* Sn3Pb5Se7Te (space group #6): rev-vdW-DF2 ρ_calc 7.339 g/cc, average nearest-neighbor distance 2.986 angstrom, cell length a 8.698 angstrom, b lattice parameter 4.346 angstrom, cell length c 12.40 angstrom, β (conventional cell) 90.01 deg
* ZrGeSiO6 (space group #3): r2SCAN ρ_calc 2.918 g/cc, average nearest-neighbor distance 1.693 angstrom, cell length a 5.313 angstrom, b lattice parameter 6.123 angstrom, cell length c 5.650 angstrom, β (conventional cell) 117.0 deg
* SbVF8 (space group #12): PBE+D3(BJ) ρ_calc 3.954 g/cc, average nearest-neighbor distance 1.910 angstrom, cell length a 9.144 angstrom, b lattice parameter 4.074 angstrom, cell length c 8.114 angstrom, β (conventional cell) 115.5 deg
* Pb2Ir2O5 (space group P4/mmm): PBEsol ρ_calc 11.83 g/cc, average nearest-neighbor distance 2.145 angstrom, cell length a 5.550 angstrom, cell length c 4.007 angstrom, average Pb-site bond length (10 nearest neighbors) 2.798 angstrom
* wurtzite-derived beta-CuGaO2: PBE+D3(BJ) ρ_calc 5.743 g/cc, average nearest-neighbor distance 1.896 angstrom, cell length a 5.364 angstrom, b lattice parameter 6.514 angstrom, cell length c 5.471 angstrom, min. NN distance for Cu 1.971 angstrom [experiment: a = 5.46, b = 6.61, c = 5.274 Å (293 K, synchrotron powder X-ray diffraction, on the paper's own axes); CuGaO2 (R-3m): density = 6.034 g/cm³ (X-ray)]
* MoHfCN (space group #123): PBEsol ρ_calc 11.43 g/cc, average nearest-neighbor distance 2.176 angstrom, cell length a 3.167 angstrom, cell length c 4.352 angstrom, average Mo-site bond length (6 nearest neighbors) 2.218 angstrom
* greenockite (CdS): PBEsol ρ_calc 4.833 g/cc, average nearest-neighbor distance 2.525 angstrom, cell length a 4.130 angstrom, cell length c 6.721 angstrom, average S-site bond length (4 nearest neighbors) 2.526 angstrom [experiment: density = 4.826 g/cm³ (hexagonal, single crystal, 298 K), a = 4.14, c = 6.71 Å (hexagonal)]
* B3AlP2Sb2 (space group #38): PBE ρ_calc 4.440 g/cc, average nearest-neighbor distance 2.136 angstrom, cell length a 3.482 angstrom, b lattice parameter 7.446 angstrom, cell length c 10.53 angstrom, average B-site bond length (4 nearest neighbors) 2.183 angstrom
* In2O (space group #224): PBEsol ρ_calc 6.412 g/cc, average nearest-neighbor distance 2.178 angstrom, cell length a 5.029 angstrom, average In-site bond length (2 nearest neighbors) 2.178 angstrom [experiment: In2O (phase not stated): density = 6.99 g/cm³]
* MnZnTe2 (space group #166): PBEsol ρ_calc 7.048 g/cc, average nearest-neighbor distance 2.782 angstrom, cell length a 3.891 angstrom, average Mn-site bond length (6 nearest neighbors) 2.754 angstrom
* YGaAl2N4 (space group P-42m): PBEsol ρ_calc 4.505 g/cc, average nearest-neighbor distance 1.970 angstrom, cell length a 4.601 angstrom, cell length c 4.678 angstrom, average Y-site bond length (4 nearest neighbors) 2.172 angstrom
* MoTl2B2 (space group Imm2): PBEsol ρ_calc 10.65 g/cc, average nearest-neighbor distance 2.109 angstrom, cell length a 3.293 angstrom, b lattice parameter 9.043 angstrom, cell length c 5.513 angstrom, average Tl-site bond length (7 nearest neighbors) 2.884 angstrom